DFT results

compound & symmetry & system & experimental value & functional & remark & volume [Å³/atom] \\
\hline
GeScSb$_{3}$S$_{7}$ & P3m1, #156 & - & - & r2SCAN+rVV10 & - & 22.9 \\
In$_{3}$GaTe$_{2}$Se$_{2}$ & F222, #22 & -2% uniaxial strain along [001] & - & PET-MAD-S 1.6 (machine-learned potential) & - & 29.5 \\
Sr$_{2}$FeSeO$_{6}$ & Fm$\bar{3}$m, #225 & - & - & PBEsol & - & 11.8 \\
hcp cobalt metal & - & - & volume = 11.08 Å³/atom (diffraction) & LDA & - & 10.0 \\
YIn$_{3}$N$_{4}$ & Cmmm, #65 & - & - & MACE-MPA-0 (machine-learned potential) & - & 13.5 \\
Nb$_{4}$Pd$_{3}$P$_{8}$ & P$\bar{4}$m2, #115 & - & - & PBE & - & 15.4 \\
VTa2NbC4 & Pmm2 & -1.5% uniaxial strain along [100] & - & r2SCAN+rVV10 & - & 10.6 \\
MgCdTe$_{2}$ & I$\bar{4}$2d, #122 & - & - & PBE+D3(BJ) & - & 33.5 \\
GeSi$_{5}$ & C2/m, #12 & - & - & SCAN & - & 20.4 \\
Ge$_{2}$BiSbS$_{5}$ & Cm, #8 & -1.5% uniaxial strain along [001] & - & PBEsol & - & 22.9 \\
AuAgTe$_{4}$ & P2/c, #13 & +1.5% uniaxial strain along [010] & unstrained AuAgTe4 (P2/c): volume = 27.76 Å³/atom (diffraction) & PBEsol & - & 27.1 \\
spinel ZnIn2O4 & Fd-3m & +1.2% uniaxial strain along [001] & - & PET-MAD-S 1.6 (machine-learned potential) & - & 12.7 \\
LaAgOSe & I41md & at 4 GPa & - & PET-MAD-S 1.6+D3(BJ) (machine-learned potential) & - & 19.0 \\
PtAl & P-6m2 & - & - & PBEsol & - & 14.8 \\
InBiC3N6 & R3c & - & - & MACE-MPA-0 (machine-learned potential) & - & 16.0 \\
Be3PbS2Se2 & R3m & - & - & PBEsol & - & 18.9 \\
BaSrTiSnO$_{6}$ & F$\bar{4}$3m, #216 & - & - & PBE & - & 13.7 \\
LaLuCO & R3m, #160 & -3% uniaxial strain along [0001] & - & PBEsol & - & 15.8 \\
ThRh$_{2}$ & P6$_{3}$/mmc, #194 & at 3 GPa & ThRh2 (P63/mmc) at ambient pressure: volume = 18.09 Å³/atom (diffraction) & PET-OMat-S (machine-learned potential) & - & 18.9 \\
alpha-gallium sesquioxide & - & - & Ga2O3 (C2/m): volume = 10.44 Å³/atom (273 K, diffraction) & GFN1-xTB (tight binding) & - & 10.4 \\
chromous bromide (CrBr$_{2}$) & P$\bar{1}$, #2 & -0.5% biaxial strain in the (001) plane & - & PBE+D3(BJ) & - & 25.5 \\
ZrSiC2 & P3m1 & - & - & LDA & - & 12.8 \\
HfSi$_{2}$O$_{6}$ & C222, #21 & - & - & PBEsol & - & 17.0 \\
Cu2TlSe2O10 & C2/m & -1.5% biaxial strain in the (001) plane & - & SevenNet-0 (machine-learned potential) & doubtful: it relaxed to a cell whose proportions differ from the given one's by over 8% & 16.8 \\
germanium (Ge) & Ia$\bar{3}$, #206 & - & Ge (Fd-3m): volume = 22.64 Å³/atom (298 K, diffraction) & Tersoff (force field) & - & 21.0 \\
rocksalt lanthanum monophosphide & - & +2.4% biaxial strain in the (001) plane & unstrained LaP (Fm-3m): volume = 27.18 Å³/atom (diffraction) & r2SCAN & - & 29.1 \\
Al$_{2}$Cu & P4/mmm, #123 & - & Al2Cu (I4/mcm): volume = 14.96 Å³/atom (diffraction) & LDA & - & 15.4 \\
BaAl$_{2}$ZrO$_{6}$ & R32, #155 & - & - & LDA & - & 10.6 \\
GeSi2 & P-3m1 & +2% biaxial strain in the (0001) plane & - & LDA & - & 20.9 \\
Zn$_{6}$P$_{3}$BrCl$_{2}$ & P31m, #157 & - & - & PBE+D3(BJ) & - & 22.6 \\
Sc$_{3}$In$_{2}$N$_{5}$ & Immm, #71 & at 10 GPa & - & LDA & - & 10.9 \\
CoNi4Cu5 & P-6m2 & -1.5% biaxial strain in the (0001) plane & - & rev-vdW-DF2 & doubtful & 10.8 \\